formula & symmetry & system & theory & remark & result & measured \\
\hline
Li2Zn3Te4 & P-43m & - & DFT-PBEsol & - & low-frequency dielectric constant 11 & - \\
tetragonal P2 S8 Zn3 & P-4n2 & lithium substituting for zinc (LiZn) (site 2 of 2), 1 in 6 & PET-OMat-S (machine-learned potential) & - & energy of substitution -0.2 eV & - \\
rhombohedral C4 Nb1 Si3 & R3m & neutral carbon monovacancy (VC) (site 2 of 4), 32-atom cell & DFT-PBEsol & doubtful: the average over energy may be far from the value at the Fermi level itself, and can even change the other way & DOS near E$_{F}$ (about ±0.4 eV) 0.256 states/eV per atom & - \\
orthorhombic Ba1 O3 Ti1 & Cmm2 & vanadium substituting for titanium, under +3% of biaxial strain in the (110) plane, 1 in 6 & DFT-PBE & doubtful & largest on-site spin moment 0.840 Bohr magnetons & - \\
tetragonal Hf1 N5 Ti2 Zr2 & I4/mmm & - & PET-MAD-S 1.6 (machine-learned potential) & - & elastic constant C$_{44}$ 103.7 GPa & - \\
zinc-blende GaP & F-43m & - & DFT-PBE & - & polycrystalline longitudinal sound velocity 6.057 km/s; transverse sound velocity v$_{t}$ of the polycrystalline aggregate 3.600 km/s; Debye temperature from elastic wave velocities 431.3 K & longitudinal speed of sound 6.32 km/s (298 K), transverse speed of sound 3.75 km/s, Debye temperature 450 K (zincblende, 0 K) \\
tetragonal Ni2 Si2 Y1(1 0 0) & I4/mmm & 3.9 Å film & DFT-PBE & doubtful: it includes the strain energy of another functional's geometry & surface energy per unit area 1.8 J/m^2 & - \\
hexagonal Pd1 Pt1 Si1 & P-62m & - & DFT-PBE & - & E$_{form}$ -0.7 eV per atom & - \\
WSSe & R3m & sheet, 1 layer & SCAN & doubtful & VBM depth below vacuum 5.2 eV & - \\
hexagonal Bi1 Hg2 K2 Sb1 & P-6m2 & neutral antisite bismuth on the antimony sublattice (BiSb), 24-atom cell, from the pure elements & DFT-PBEsol & - & formation enthalpy 0.2 eV & - \\
LiMgAs & F-43m & neutral Mg vacancy, 48-atom cell, from the pure elements & PET-OMat-S+D3(BJ) (machine-learned potential) & - & formation enthalpy 3.6 eV & - \\
orthorhombic O4 Si1 Ti1(0 1 0) & Pmc2$_{1}$ & 15.3 Å film & DFT-HSE06 & - & calculated band gap 4.7 eV & - \\
monoclinic As6 Nb3 P2 Ta1 & Cm & - & DFT-PBE & - & mean bond length at the Nb site for 9-fold coordination 2.717 angstrom; mean bond length at the Ta site for 9-fold coordination 2.740 angstrom & - \\
hexagonal Ga1 Ru3(0001) & P6$_{3}$/mmc & 4.4 Å film & RPBE & - & DOS near E$_{F}$ (about ±0.2 eV) 1.221 states/eV per atom; largest on-site spin moment 0.000 Bohr magnetons & - \\
zinc-blende NbN & F-43m & - & MACE-MPA-0 (machine-learned potential) & - & mean atomic volume 13 Å³ per atom & NbN (Fm-3m): volume 10.50 Å³/atom (diffraction) \\
trigonal S1 Se1 Sn1 & P-3m1 & sheet, 3 layers & PBE+D3(BJ)+SOC & doubtful & VBM depth below vacuum 6.2 eV & - \\
WGeSi & I4mm & - & DFT-PBEsol & - & a-axis lattice constant 3.255 angstrom; lattice parameter c 8.009 angstrom; calculated density 11.14 g/cm³; mean nearest-neighbour distance 2.629 angstrom; closest atom–atom distance 2.627 angstrom & - \\
Y2ScInN4 & P4mm & - & DFT-PBEsol & - & E$_{form}$ -1.4 eV per atom & - \\
tetragonal Al1 As3 In2(1 0 0) & I-4m2 & 10.5 Å film & DFT-r2SCAN & - & surface energy per unit area 0.7 J/m^2 & - \\
CoCu & P-6m2 & (11-20) surface, 7.4 Å film & DFT-PBEsol & - & work function φ 4.5 eV & - \\
B27-TiB(0 0 1) & - & 9.1 Å film & SCAN & - & work function φ 3.8 eV & - \\
monoclinic HfO2 & P21/c & (001) surface, 10.6 Å film & HSE06@PBE & - & VBM depth below vacuum 8.4 eV & - \\
tetragonal Mo1 O6 W1 & P4mm & neutral antisite molybdenum on the tungsten sublattice (MoW), 32-atom cell, from the pure elements & DFT-PBEsol & doubtful & formation enthalpy 0.8 eV & - \\
hexagonal Pb1 Se2 Ta1 & P-6m2 & - & AM05 & doubtful & DOS near E$_{F}$ (about ±0.2 eV) 0.350 states/eV per atom & - \\
trigonal Co2 Cu1 & P-3m1 & - & DFT-PBEsol & - & incompressibility 207 GPa & - \\
orthorhombic Cs1 Si1 & Cmcm & neutral nitrogen interstitial (N$_\text{i}$), 36-atom cell & optB88-vdW & doubtful & DOS near E$_{F}$ (about ±0.4 eV) 0.486 states/eV per atom & - \\
hexagonal Mn1 O8 Ti3 & P6$_{3}$mc & - & LDA+U & - & largest on-site spin moment 3.138 Bohr magnetons & - \\
InGaAsBi & R3m & - & DFT-r2SCAN & - & mean atomic volume 30 Å³ per atom & - \\
monoclinic Al9 Ta2 Ti1 & C2/m & - & DFT-r2SCAN & - & E$_{form}$ -0.4 eV per atom & - \\
cubic Al3 Ga1 Sb4 & P-43m & - & PET-OMat-S (machine-learned potential) & - & mean atomic volume 30 Å³ per atom & - \\
Cd2Ni5Zn5 & P-3m1 & - & RPBE & - & mean atomic volume 15 Å³ per atom & - \\
orthorhombic Ge1 O4 Si1(1 0 0) & Pmn2$_{1}$ & 5.6 Å film & DFT-PBEsol & - & VBM depth below vacuum 8.1 eV & - \\